Sr2ScNbO6 [P4/mmm] by SevenNet-l3i5 (machine-learned potential) → shear modulus (VRH average) 78.51 GPa, isotropic Young's modulus in the Voigt–Reuss–Hill (VRH) scheme 199.7 GPa, elastic stiffness constant C11 302.6 GPa, elastic stiffness constant C12 77.72 GPa, elastic stiffness constant C13 71.35 GPa, elastic stiffness constant C33 267.5 GPa
ordered InP₀.₅Sb₀.₅ [No. 115], P-4m2 order with 50% unlike pairs by PET-OMAD-S (machine-learned potential) → shear modulus (VRH average) 23.00 GPa, isotropic Young's modulus in the Voigt–Reuss–Hill (VRH) scheme 60.07 GPa, highest zone-center phonon frequency of the computed cell 291.5 cm^-1, configurational energy (Pmm2 ordering taken as zero) -0.107 meV per atom
zinc-blende indium(III) antimonide by PBE → shear modulus (VRH average) 20.22 GPa, isotropic Young's modulus in the Voigt–Reuss–Hill (VRH) scheme 51.50 GPa, elastic stiffness constant C11 56.29 GPa, elastic stiffness constant C12 28.67 GPa, elastic stiffness constant C44 26.11 GPa, νH 0.273 [experiment: shear modulus = 22.1 GPa (isotropic average of measured elastic constants), Young's modulus = 61.9 GPa (zincblende, isotropic polycrystal average), C11 = 69.18 GPa (sphalerite, single crystal, extrapolated to 0 K), C12 = 36.5 GPa (300 K), C44 = 30.2 GPa (ZnS type, single crystal, adiabatic), Poisson's ratio = 0.27 (sphalerite)]
ordered Ag₃P₀.₅As₀.₅ [No. 123] by PET-OMAD-S (machine-learned potential) → shear modulus (VRH average) 29.22 GPa, isotropic Young's modulus in the Voigt–Reuss–Hill (VRH) scheme 80.55 GPa, elastic stiffness constant C11 143.6 GPa, elastic stiffness constant C12 93.49 GPa, elastic stiffness constant C13 93.45 GPa, elastic stiffness constant C33 143.5 GPa
Fe₂Ni [No. 67] by MACE-MPA-0 (machine-learned potential) → shear modulus (VRH average) 60.54 GPa, isotropic Young's modulus in the Voigt–Reuss–Hill (VRH) scheme 164.5 GPa, νH 0.358, longitudinal wave velocity of the polycrystalline aggregate 5.827 km/s, polycrystalline shear wave velocity 2.736 km/s, Debye temperature ΘD from the average sound velocity 404.3 K [experiment: Fe2Ni (alloy, Fm-3m): Debye temperature = 372.7 K (from elastic constants, from ultrasonic elastic constants at 298 K)]
Li₂BaGa₂ [No. 139] by PET-OMAD-S (machine-learned potential) → shear modulus (VRH average) 14.41 GPa, isotropic Young's modulus in the Voigt–Reuss–Hill (VRH) scheme 36.63 GPa, elastic stiffness constant C11 61.33 GPa, elastic stiffness constant C12 4.05 GPa, elastic stiffness constant C13 14.93 GPa, elastic stiffness constant C33 48.96 GPa
ZrPtSi [No. 62] by SevenNet-l3i5 (machine-learned potential) → shear modulus (VRH average) 58.91 GPa, isotropic Young's modulus in the Voigt–Reuss–Hill (VRH) scheme 159.3 GPa
Y₂PCl₃ [No. 123] by MACE-MPA-0 (machine-learned potential) → shear modulus (VRH average) 29.21 GPa, isotropic Young's modulus in the Voigt–Reuss–Hill (VRH) scheme 74.22 GPa, elastic stiffness constant C11 120.7 GPa, elastic stiffness constant C12 26.27 GPa, elastic stiffness constant C13 5.51 GPa, elastic stiffness constant C33 171.0 GPa
InGa2P3 [I-4m2] by PBEsol → shear modulus (VRH average) 43.86 GPa, isotropic Young's modulus in the Voigt–Reuss–Hill (VRH) scheme 110.8 GPa, elastic stiffness constant C11 144.2 GPa, elastic stiffness constant C12 30.08 GPa, elastic stiffness constant C13 57.65 GPa
GaTaC₂ [No. 186] by PBEsol → shear modulus (VRH average) 62.48 GPa, isotropic Young's modulus in the Voigt–Reuss–Hill (VRH) scheme 166.2 GPa, elastic stiffness constant C11 282.1 GPa, elastic stiffness constant C12 130.2 GPa, elastic stiffness constant C13 91.08 GPa
AgNiAsBr [No. 160] by PET-OMat-S (machine-learned potential) → shear modulus (VRH average) 12.90 GPa, isotropic Young's modulus in the Voigt–Reuss–Hill (VRH) scheme 35.91 GPa, elastic stiffness constant C11 67.19 GPa, elastic stiffness constant C12 36.57 GPa, elastic stiffness constant C13 55.62 GPa, elastic stiffness constant C33 104.5 GPa
HfSn₂PtSe₈ [No. 12] by MACE-MPA-0 (machine-learned potential) → shear modulus (VRH average) 13.45 GPa, isotropic Young's modulus in the Voigt–Reuss–Hill (VRH) scheme 34.48 GPa, νH 0.282, longitudinal wave velocity of the polycrystalline aggregate 2.632 km/s, polycrystalline shear wave velocity 1.450 km/s, Debye temperature ΘD from the average sound velocity 160.6 K
ordered GaP₀.₅As₀.₂₅Sb₀.₂₅ [No. 111] by PBE → shear modulus (VRH average) 40.75 GPa, isotropic Young's modulus in the Voigt–Reuss–Hill (VRH) scheme 100.4 GPa, elastic stiffness constant C11 102.7 GPa, elastic stiffness constant C12 42.97 GPa, elastic stiffness constant C13 42.48 GPa
PdCuSn₂ [No. 58] by SevenNet-0 (machine-learned potential) → shear modulus (VRH average) 21.12 GPa, isotropic Young's modulus in the Voigt–Reuss–Hill (VRH) scheme 59.12 GPa
ordered Ga₀.₂Al₀.₈P₀.₂As₀.₈ [No. 160] by PET-OMat-S+D3(BJ) (machine-learned potential) → shear modulus (VRH average) 41.19 GPa, isotropic Young's modulus in the Voigt–Reuss–Hill (VRH) scheme 104.3 GPa, elastic stiffness constant C11 137.3 GPa, elastic stiffness constant C12 46.95 GPa, elastic stiffness constant C13 38.32 GPa, elastic stiffness constant C33 146.7 GPa
L1₂-ordered Pt₃Ag by EAM (force field) → shear modulus (VRH average) 64.88 GPa, isotropic Young's modulus in the Voigt–Reuss–Hill (VRH) scheme 179.6 GPa, elastic stiffness constant C11 316.7 GPa, elastic stiffness constant C12 228.3 GPa, elastic stiffness constant C44 83.92 GPa, νH 0.384
Co2HfGa2 [I4/mmm] by MACE-MPA-0 (machine-learned potential) → shear modulus (VRH average) 39.98 GPa, isotropic Young's modulus in the Voigt–Reuss–Hill (VRH) scheme 110.5 GPa, elastic stiffness constant C11 166.4 GPa, elastic stiffness constant C12 137.5 GPa, elastic stiffness constant C13 154.3 GPa, elastic stiffness constant C33 220.0 GPa
Cd5SSe2Te2 [R3m] by PET-OMAD-S (machine-learned potential) → shear modulus (VRH average) 14.89 GPa, isotropic Young's modulus in the Voigt–Reuss–Hill (VRH) scheme 40.39 GPa, elastic stiffness constant C11 70.63 GPa, elastic stiffness constant C12 36.35 GPa, elastic stiffness constant C13 32.42 GPa, elastic stiffness constant C33 77.84 GPa
PdPtSi₂ [No. 31] by MACE-MPA-0 (machine-learned potential) → shear modulus (VRH average) 64.80 GPa, isotropic Young's modulus in the Voigt–Reuss–Hill (VRH) scheme 171.9 GPa, νH 0.327, longitudinal wave velocity of the polycrystalline aggregate 5.036 km/s, polycrystalline shear wave velocity 2.554 km/s, Debye temperature ΘD from the average sound velocity 346.0 K
silicon dioxide [No. 33] by WC → shear modulus (VRH average) 31.90 GPa, isotropic Young's modulus in the Voigt–Reuss–Hill (VRH) scheme 64.86 GPa, νH 0.016, longitudinal wave velocity of the polycrystalline aggregate 5.132 km/s, polycrystalline shear wave velocity 3.599 km/s [experiment: SiO2 (amorphous): Poisson's ratio = 0.17 (glass), transverse speed of sound = 3.78 km/s (290 K); SiO2 (amorphous, fused quartz): Young's modulus = 70 GPa; SiO2 (amorphous, glass): shear modulus = 31 GPa; SiO2 (quartz, P3121): longitudinal speed of sound = 5.9 km/s]
magnesia [No. 225] by LAK → shear modulus (VRH average) 138.5 GPa, isotropic Young's modulus in the Voigt–Reuss–Hill (VRH) scheme 327.4 GPa, elastic stiffness constant C11 316.5 GPa, elastic stiffness constant C12 98.94 GPa, elastic stiffness constant C44 162.9 GPa [experiment: shear modulus = 128 GPa (cubic, polycrystal, 293 K), Young's modulus = 310 GPa (at room temperature, on a single crystal), C11 = 286 GPa (single crystal, 293 K, ultrasonic), C12 = 93 GPa (periclase, single crystal, 298 K), C44 = 156 GPa (cubic, single crystal, 298 K)]
magnesium metatitanate [No. 148], on the lattice of MgSiO3 by r2SCAN → shear modulus (VRH average) 114.6 GPa, isotropic Young's modulus in the Voigt–Reuss–Hill (VRH) scheme 308.9 GPa, elastic stiffness constant C11 508.6 GPa, elastic stiffness constant C12 317.3 GPa, elastic stiffness constant C13 239.1 GPa
WNi2Al [Fm-3m] by EAM (force field) → shear modulus (VRH average) 48.49 GPa, isotropic Young's modulus in the Voigt–Reuss–Hill (VRH) scheme 131.4 GPa, elastic stiffness constant C11 183.0 GPa, elastic stiffness constant C12 135.6 GPa, elastic stiffness constant C44 78.03 GPa, νH 0.355
VSi₃C₄ [No. 156] by MACE-MPA-0 (machine-learned potential) → shear modulus (VRH average) 103.9 GPa, isotropic Young's modulus in the Voigt–Reuss–Hill (VRH) scheme 265.1 GPa, elastic stiffness constant C11 363.5 GPa, elastic stiffness constant C12 124.3 GPa, elastic stiffness constant C13 103.9 GPa, elastic stiffness constant C33 383.1 GPa
Bi₄PO₄I [No. 12] by PBE+D3 → shear modulus (VRH average) 32.06 GPa, isotropic Young's modulus in the Voigt–Reuss–Hill (VRH) scheme 78.77 GPa
In₆AlAs₇ [No. 119] by SevenNet-0 (machine-learned potential) → shear modulus (VRH average) 18.38 GPa, isotropic Young's modulus in the Voigt–Reuss–Hill (VRH) scheme 48.45 GPa, elastic stiffness constant C11 72.75 GPa, elastic stiffness constant C12 28.20 GPa, elastic stiffness constant C13 33.55 GPa, elastic stiffness constant C33 62.56 GPa
Ga4SbAs3 [P-43m], on the lattice of In4SbAs3 by GFN1-xTB (tight binding) → shear modulus (VRH average) 19.19 GPa, isotropic Young's modulus in the Voigt–Reuss–Hill (VRH) scheme 45.73 GPa, elastic stiffness constant C11 46.05 GPa, elastic stiffness constant C12 14.03 GPa, elastic stiffness constant C44 21.66 GPa, νH 0.192
IrPdSi₂ [No. 25] by PET-OMat-S (machine-learned potential) (remark: doubtful: it relaxed to a cell whose proportions differ from the given one's by over 8%) → shear modulus (VRH average) 55.31 GPa, isotropic Young's modulus in the Voigt–Reuss–Hill (VRH) scheme 150.7 GPa, νH 0.362, longitudinal wave velocity of the polycrystalline aggregate 4.962 km/s, polycrystalline shear wave velocity 2.306 km/s, Debye temperature ΘD from the average sound velocity 319.6 K
ordered W₀.₇₅Mo₀.₂₅S₁.₅Se₀.₅ [No. 44] by PET-MAD-S 1.6+D3(BJ) (machine-learned potential) → shear modulus (VRH average) 30.60 GPa, isotropic Young's modulus in the Voigt–Reuss–Hill (VRH) scheme 76.97 GPa, νH 0.258
Al2PAs [P213] by GFN1-xTB (tight binding) → shear modulus (VRH average) 36.10 GPa, isotropic Young's modulus in the Voigt–Reuss–Hill (VRH) scheme 91.78 GPa, elastic stiffness constant C11 117.5 GPa, elastic stiffness constant C12 41.52 GPa, elastic stiffness constant C44 34.90 GPa, νH 0.271
EuVO₂S [No. 123] by MACE-MPA-0 (machine-learned potential) → shear modulus (VRH average) 50.70 GPa, isotropic Young's modulus in the Voigt–Reuss–Hill (VRH) scheme 132.1 GPa, elastic stiffness constant C11 257.9 GPa, elastic stiffness constant C12 146.7 GPa, elastic stiffness constant C13 38.84 GPa, elastic stiffness constant C33 139.3 GPa
TiNb₂N₃ [No. 164] by SevenNet-l3i5 (machine-learned potential) → shear modulus (VRH average) 87.31 GPa, isotropic Young's modulus in the Voigt–Reuss–Hill (VRH) scheme 236.8 GPa, elastic stiffness constant C11 369.8 GPa, elastic stiffness constant C12 187.2 GPa, elastic stiffness constant C13 240.8 GPa, elastic stiffness constant C33 406.1 GPa